Formula & Space group & System & Theory & Remark & Result & experiment \\
\hline
VMnSi$_3$ & Cmcm & - & PBE & - & unit-cell edge length a 2.636 Å; b-axis length 25.01 Å; c-axis lattice parameter 4.163 Å & - \\
WMo3S8 & Pmm2 & +3.6% shear strain between [100] and [010] & PBE+D3(BJ) & - & mean nearest-neighbour distance 2.399 Å; distance from tungsten to the closest atom in its first coordination shell 2.399 Å; longest center-to-vertex distance in the W coordination polyhedron 2.407 Å & - \\
CsAlH4 & Cmc21 & - & PBE & - & energy relative to the I$\bar{4}$m2 phase 26.74 meV atom⁻¹ & - \\
CaSnO$_2$ & - & two-dimensional (2D) nanosheet, both in-plane lattice constants changed by -0.8% & HSE06@PBE & - & electron affinity χ 1.80 eV & - \\
Sc$_3$Y$_3$AlN$_7$ & Cm & - & r2SCAN & - & crystallographic density D$_x$ 4.994 g/cm³; mean nearest-neighbour distance 2.214 Å; unit-cell edge length a 14.55 Å; b-axis length 3.250 Å; c-axis lattice parameter 8.077 Å; ∠(a, c) of the conventional cell 113.5 deg & - \\
MoSn$_3$S$_8$ & R$\bar{3}$m & +1% (0001) biaxial strain & PET-MAD-S 1.6 (machine-learned potential) & - & mean atomic volume 24.0 A^3/atom & - \\
3C-SiC & F-43m & - & PBEsol & - & unit-cell edge length a 4.359 Å; crystallographic density D$_x$ 3.215 g/cm³; mean nearest-neighbour distance 1.888 Å; distance from silicon to the closest atom in its first coordination shell 1.888 Å; longest center-to-vertex distance in the Si coordination polyhedron 1.888 Å & a = 4.359 Å (3C, 300 K), density 3.2 g/cm³ (cubic, 298 K) \\
layered hexagonal aluminium nitride & - & - & PBEsol & - & static ε$_r$ 19.2 & AlN (wurtzite, P63mc): static permittivity 8.5 (approximate) \\
Cu (copper) & - & - & LDA & - & bulk modulus B 189 GPa & bulk modulus 140 GPa (cold-drawn) \\
Mn$_3$Sb & Pm$\bar{3}$m & - & PBEsol & - & VRH Poisson's ratio 0.273; longitudinal acoustic velocity (polycrystalline average) 6.132 km s⁻¹; transverse sound velocity v$_t$ of the polycrystalline aggregate 3.426 km s⁻¹; Debye temperature from elastic wave velocities 479.6 K & - \\
LiAg$_2$Cd & Fm$\bar{3}$m & - & PBEsol & without LO-TO splitting & ω$_{max}$(Γ) 311 cm^-1 & - \\
cubic germanium(II) sulfide & Fm$\bar{3}$m & - & PET-OMat-S (machine-learned potential) & - & mean atomic volume 20.1 A^3/atom & GeS (Pnma): volume 20.48 Å³/atom (diffraction) \\
VGe$_2$Sb & P3m1 & - & MACE-MPA-0 (machine-learned potential) & doubtful: it includes the strain energy of another functional's geometry & formation energy per atom 0.28 eV/atom & - \\
Ti$_3$CN$_2$ & P$\bar{3}$m1 & - & PET-OMAD-S (machine-learned potential) & - & bulk modulus B 264 GPa & - \\
NbIr$_3$ & Pm$\bar{3}$m & - & PBE & - & bulk modulus B 317 GPa & - \\
TaNbO5 & Pmm2 & - & HSE06@PBE & - & calculated minimum direct band gap 4.569 eV & - \\
Hf$_2$Au & I4/mmm & (001) plane strained biaxially by +4.5%, remaining dimensions unchanged & PET-OMat-S (machine-learned potential) & - & lowest zone-center optical phonon frequency (negative if imaginary) 55.95 cm^-1 & - \\
Ge$_2$InGaTe$_5$ & P3m1 & - & rev-vdW-DF2 & - & unit-cell edge length a 4.201 Å; c-axis lattice parameter 16.63 Å; crystallographic density D$_x$ 6.323 g/cm³; mean nearest-neighbour distance 2.889 Å; distance from germanium to the closest atom in its first coordination shell 2.908 Å; longest center-to-vertex distance in the Ge coordination polyhedron 3.025 Å & - \\
Sr$_2$ZrSnO$_6$ & I4/m & +2.25% (001) biaxial strain & PET-MAD-S 1.6 (machine-learned potential) & - & mean atomic volume 14.1 A^3/atom & - \\
CaCdZn$_2$O$_4$ & Amm2 & - & PET-OMat-S+D3(BJ) (machine-learned potential) & - & mean atomic volume 15.1 A^3/atom & - \\
Sb4PO4I & C2/m & - & r2SCAN & - & calculated minimum direct band gap 0.301 eV & - \\
Br$_2$Cl$_3$F$_3$ & Cm & - & r²SCAN+D4 & - & calculated energy band gap 1.78 eV & - \\
Sr2TiNbO6 & P4/mmm & +2.4% biaxial strain in the (100) plane, other dimensions held & LDA & - & density of states within about 0.2 eV of the Fermi energy 0.226 states/eV per atom & - \\
ScInAlN$_3$ & Imm2 & - & PBEsol & doubtful: it includes the strain energy of another functional's geometry & formation energy per atom -0.98 eV/atom & - \\